With HISS, we obtain for C14H4S12 (P-1) a theoretical minimum direct energy gap of 2.423 eV.
With HLE17, we obtain for Ti3Pd3GeSi2 (Imm2) a theoretical minimum direct energy gap of 0.710 eV.
With GGA-PBEsol, we obtain for GeC (R3m) (same cell size and shape as SiC) a theoretical minimum direct energy gap of 3.425 eV.
Calculations on CH4N2Se (P2_12_12) with r2SCAN+D3(BJ) yield a theoretical minimum direct energy gap of 3.478 eV.
With HSE12s, we obtain for SrCaZnS3 (Cmcm) a theoretical minimum direct energy gap of 3.635 eV.
With HSE, we obtain for Sc4Ta2O11 (P-1) a theoretical minimum direct energy gap of 5.281 eV.
With Hartree-Fock, we obtain for ThTlLiSe3 (Cmcm) a theoretical minimum direct energy gap of 8.171 eV.
Calculations on InSeO3H (P-1) with DD-r2SCANH yield a theoretical minimum direct energy gap of 4.487 eV and a median optical transition energy of 9.624 eV.
In the lab, unstrained YVO4 (I41/amd) shows a band gap of 3.8 eV. Calculations on scheelite-type YVO4 (I4_1/a) (+2.4% (100) biaxial strain, out-of-plane dimension fixed) with RS-DDH yield a theoretical minimum direct energy gap of 4.825 eV.
With HSE, we obtain for MgPb3S2SeTe (I4mm) (under uniaxial strain of +1.6% in the [110] direction) a theoretical minimum direct energy gap of 1.225 eV and a median optical transition energy of 3.611 eV.
Calculations on Ag6SnSO8 (I41/amd) (-1% biaxial strain in the (110) plane) with HSE yield a theoretical minimum direct energy gap of 0.507 eV.
Calculations on SrAuO2 (C2/m) (-1.5% uniaxial strain along [010], other dimensions held) with HSE yield a theoretical minimum direct energy gap of 3.017 eV, a ΔE vs. the undeformed cell of 2.230 meV per atom and a uniaxial stress (+ tensile, − compressive) of -2.736 GPa.
With TPSSh, we obtain for MgZnHg2Te4 (I-42m) a theoretical minimum direct energy gap of 1.049 eV.
Calculations on BaSrRhH5 (Imm2) (+2.4% uniaxial strain along [100], other dimensions held) with EV93 yield a theoretical minimum direct energy gap of 0.808 eV.
Calculations on body-centered cubic Ag3PO4 with vdW-DF3-opt2 yield a theoretical minimum direct energy gap of 0.294 eV.
Calculations on BiNS2F6 (Cmmm) (+0.75% shear, axes [100] and [010]) with r2SCAN+D3(BJ) yield a theoretical minimum direct energy gap of 2.112 eV.
In experiments on CsBr (Pm-3m), the band gap is 7.3 eV. Calculations on B2 CsBr with DD-r2SCANH yield a theoretical minimum direct energy gap of 7.129 eV.
With r2SCANh, we obtain for PbSiO3 (Pmmn) (same cell size and shape as PbCO3) a theoretical minimum direct energy gap of 4.842 eV and a median optical transition energy of 8.763 eV.
Calculations on MgPb2SnTe3S (Pm) with Hartree-Fock yield a theoretical minimum direct energy gap of 4.974 eV.
With r²SCAN, we obtain for CaRhO6Br (P312) a theoretical minimum direct energy gap of 1.060 eV.
Experimentally, unstrained MoTe2 (P63/mmc) has a smallest direct gap of 1.06 eV (spectroscopic ellipsometry). Calculations on 2H-MoTe2 (+1.5% (11-20) biaxial strain, out-of-plane dimension fixed) with HISS yield a theoretical minimum direct energy gap of 1.350 eV.
Calculations on Mg2Zn5Se2Te5 (R3m) (same cell size and shape as Mg2Cd5Se2Te5) with HSE yield a theoretical minimum direct energy gap of 1.281 eV.
With HSE06+D3, we obtain for C16H48Ge4In2P2 (P-1) a theoretical minimum direct energy gap of 4.811 eV.
With sX-LDA, we obtain for BaSeCl (C2/m) (same cell size and shape as BaSCl) a theoretical minimum direct energy gap of 2.472 eV.
Experimentally, HgSe (F-43m) has a band gap of 0.0 eV (zero-gap material). With rev-vdW-DF2, we obtain for cinnabar-type HgSe (remark: doubtful: two programs disagree under rev-vdW-DF2) a theoretical minimum direct energy gap of 0.647 eV.
With evGW0@PBEsol, we obtain for Cs2SiF6 (Fm-3m) (-1% biaxial strain in the (111) plane) a theoretical minimum direct energy gap of 11.50 eV.
Calculations on BaP2O4H4 (Ccce) (under uniaxial strain of -1% in the [001] direction) with BLYP+D3(BJ) (remark: doubtful: it relaxed to a cell whose proportions differ from the given one's by over 8%) yield a theoretical minimum direct energy gap of 4.770 eV.
Calculations on BaB2F8 (P-3m1) with DD-r2SCANH yield a theoretical minimum direct energy gap of 14.09 eV.
Calculations on CdSc2SnO6 (R3) (same cell size and shape as MgSc2SnO6) with GW (G₀W₀@r2SCAN) yield a theoretical minimum direct energy gap of 4.854 eV.
As measured, C18H12N2O2 (P-1) has an optical gap of 2.1 eV (film, UV-Vis absorption onset). With r2SCAN+D3(BJ), we obtain for C18H12N2O2 (P-1) a theoretical minimum direct energy gap of 1.332 eV.
With HSE, we obtain for KGaS2 (C2) a theoretical minimum direct energy gap of 4.169 eV.
With HSE06+D3, we obtain for Bi2S2ICl (P3m1) a theoretical minimum direct energy gap of 1.911 eV.